First-principles data

## MnIrO4 (Cmmm)
DFT-r2SCAN results
ΔEf: -1.44 eV atom⁻¹

## AgGaTe2 (P-4m2)
r²SCAN+rVV10 results
volume: 30.2 Å³ per atom
expt.: AgGaTe2 (I-42d): volume 29.51 Å³/atom (diffraction)